Crystal	Symmetry	Case	Functional	Remark	Result	experimental value
Zn2GaPN4	I-4	(001) surface, ending in half a plane of N over ZnGa	DFT-r2SCAN	-	E_vac − EF 4.49 eV	-
Y₂Co(SO₄)₂(TeO₃)₂(001) surface	P-1	Y termination above O, from the bulk band edges	DFT-HSE06	-	ionization potential (IP) 7.54 eV	-
spinel MgSc₂S₄	-	H in an interstitial position	DD-RSH-CAM	-	(+/-) transition level above the valence band 2.58 eV; (+/-) transition level below the conduction band 0.66 eV	-
cadmium zinc sulfide (CdZnS₂)	P-4m2	F-for-S substitution	r2SCAN with HSE06 band edges	-	number of unpaired electrons per defect of charge +1 0.00; number of unpaired electrons per defect of charge 0 1; number of unpaired electrons per defect of charge -1 0.00	-
manganese iron germanide (MnFe₂Ge₂)	Pmma	(001) face, Ge termination above 2 Fe	DFT-r2SCAN	-	E_vac − EF 4.50 eV	-
high-temperature clinoenstatite (MgSiO₃)	-	native Mg interstitial, defect formation energy minimized over growth conditions	r2SCAN with HSE06 band edges	further charges may be stable	ΔEf(q = +2) with the Fermi energy at the VBM -5.01 eV; ΔEf(q = 0) with the Fermi energy at the VBM 7.58 eV	-
barium indium phosphide (Ba₃In₂P₄)	C2/c	Cr-for-In substitution	r2SCAN+rVV10 with HSE06 band edges	-	number of unpaired electrons per defect of charge +1 2; number of unpaired electrons per defect of charge 0 3; number of unpaired electrons per defect of charge -1 4; number of unpaired electrons per defect of charge -2 5	-
perovskite LaScO₃	-	migration of the La vacancy, ion charge: 3, path: the easiest	HSE06 on a learned potential's paths	-	activation energy for migration 3.27 eV	-
3R-AgNiO₂(10-11) surface	R-3m	a half layer of Ni termination above O	DFT-r2SCAN	-	surface energy σ 1.43 J/m2	-
cubic NpPd₃	-	-	DFT-r2SCAN	-	formation energy -0.72 eV per atom	-
Sc₂Se₂S	C2/m	native Se interstitial, defect formation energy minimized over growth conditions	r2SCAN with HSE06 band edges	-	ΔEf(q = +2) with the Fermi energy at the VBM 1.44 eV; ΔEf(q = +1) with the Fermi energy at the VBM 1.52 eV; ΔEf(q = 0) with the Fermi energy at the VBM 1.64 eV	-
bismuth aluminum oxide (BiAlO₄)	Cmmm	(331) face, O termination above BiAlO₂, from the bulk band edges	DFT-HSE06	-	E_vac − E_CBM 7.20 eV	-
HfO2	-	O migration by the vacancy mechanism, polar orthorhombic, charge +2	DFT-HSE06	not checked against measurements	migration energy for a single jump over the third-shortest distance (2.65 Å) 0.72 eV	-
MnTaO4	P2/c	(011) surface, ending in O over Mn	r2SCAN+U	-	directionally averaged tensile surface stress 0.1 N/m	-
Ca2Ni3O8	C2/m	(100) surface, ending in Ca over 4 O, from the bulk band edges	r2SCAN+U	-	ionization potential (IP) 3.07 eV	-
AgVO₃·H₂O	Pnma	-	r2SCAN+rVV10	-	closest O–H contact distance 0.98 Å; closest V–O contact distance 1.63 Å; closest Ag–O contact distance 2.19 Å	-
hexagonal Na₃Bi(10-10) surface	P6₃/mmc	a half layer of Na termination above Na₂Bi, from the bulk band edges	r2SCAN+rVV10	-	ionization potential (IP) 2.89 eV	-
InRhCl6	C2	-	r2SCAN+rVV10	-	monolayer thickness between outermost atomic centers 2.74 Å; basal spacing of the crystal 5.77 Å; nearest atom-pair distance across the interlayer gap 3.56 Å	-
YBiTe3	R3m	-	r2SCAN+rVV10	-	basal spacing of the crystal 10.45 Å; nearest atom-pair distance across the interlayer gap 3.95 Å	-
hafnium nitride (Hf₂N)	Pnnm	-	DFT-r2SCAN	-	DOS(EF) (with SOC) 0.38 per eV per atom; E_coh (SOC) 6.97 eV per atom	-
strontium nickel ruthenium oxide (SrNiRuO₆)	C2	(11-1) face, 1.5 O (out of 2 O) termination above Ru, from the bulk band edges	DFT-HSE06	-	ionization potential (IP) 6.62 eV	-
Mg(H₂SO₄)₂(HSO₄)₂(001) surface	P2₁/c	O termination above H (out of HO₂), 2 O (out of HO₂), H (out of HO), O, a half layer of S, O (out of HO), O, H (out of HO₂), 2 O (out of HO₂) and Mg, from the bulk band edges	r2SCAN+rVV10	-	ionization potential (IP) 9.26 eV	-
Cu₂HgGe₀.₇₃₃Sn₀.₂₆₇S₄	I-42m	randomly substituted solid solution	DFT-r2SCAN	-	average first-neighbour Ge–S interatomic distance 2.26 Å; average first-neighbour Sn–S interatomic distance 2.43 Å	-
zircon-type HfSiO₄	-	P-for-Si substitution complexed with the Hf vacancy	DFT-r2SCAN	P_Si–v_Hf(-5) may not be converged; P_Si–v_Hf can rearrange into a lower defect; v_Hf(-4) may not be converged	pairing energy ((P_Si–V_Hf)⁵⁻ from P_Si⁻ + V_Hf⁴⁻, energy released on pairing) 0.12 eV	-
Ca(SCN)₂	C2/c	P-for-S substitution	DFT-HSE06	-	(3+/2+) triple donor level above the valence band 0.25 eV; (3+/2+) triple donor level below the conduction band 4.35 eV; (2+/+) double donor level above the valence band 0.36 eV; (2+/+) double donor level below the conduction band 4.24 eV; (+/0) donor level above the valence band 1.31 eV; (+/0) donor level below the conduction band 3.29 eV	-
orthorhombic Ta₃N₅(001) surface	-	a half layer of TaN termination above N, from the bulk band edges	DFT-HSE06	-	ionization potential (IP) 5.86 eV	Ta3N5 (orthorhombic, Cmcm): ionisation energy = 6.2 eV (nanostructure, UPS)
gamma-Ge3N4	Fd-3m	N vacancy	r2SCAN with HSE06 band edges	-	(3+/2+) triple donor level above the valence band 0.74 eV; (3+/2+) triple donor level below the conduction band 2.70 eV; (2+/+) double donor level above the valence band 0.92 eV; (2+/+) double donor level below the conduction band 2.52 eV; (+/0) donor level above the valence band 2.76 eV; (+/0) donor level below the conduction band 0.68 eV	-
Ga₇BN₈	Cm	Cr-for-Ga substitution, site 4b, x/a = 0.34, y/b = 0.24, z/c = 0.17	r2SCAN with HSE06 band edges	-	ZPL position for hole capture by a center of charge 0 1.89 eV; dFC (hole capture, initial charge state 0) 0.71 eV; mean energy of the phonons coupled to hole capture by a centre of charge 0 68 meV; lower bound on the Huang–Rhys factor S for hole capture in charge state 0 10.4; classical activation energy for non-radiative capture of a hole by the defect with charge 0 0.49 eV; emission peak energy for radiative hole capture in charge state 0 1.18 eV	-
Sr2CaMoO6	Pmmn	(100) surface, ending in half a plane of O over O, Sr2CaMoO2, O and 2 O, from the bulk band edges	DFT-HSE06	-	E_vac − E_CBM 3.26 eV	-
TlPrMo2O8	P4/nnc	(201) surface, ending in O (out of Mo2O2) over O, half a plane of Mo2O2, O, TlPrO2, O, O, Mo2O (out of Mo2O2) and O, from the bulk band edges	DFT-r2SCAN	4f levels left out	ionization potential (IP) 7.79 eV	-
potassium sodium telluride (KNaTe)	Pnma	H in an interstitial position, defect formation energy minimized over growth conditions	r2SCAN+rVV10 with HSE06 band edges	-	ΔEf(q = +1) with the Fermi energy at the VBM 0.65 eV; ΔEf(q = 0) with the Fermi energy at the VBM 2.38 eV; ΔEf(q = -1) with the Fermi energy at the VBM 3.88 eV	-
calcium aluminum sulfide (CaAl₂S₄)	Fddd	neutral Ca vacancy, Ca-rich growth, Wyckoff site 8b at x = 0.12, y = 0.12, z = 0.62	DFT-r2SCAN	-	ΔEf 7.56 eV	-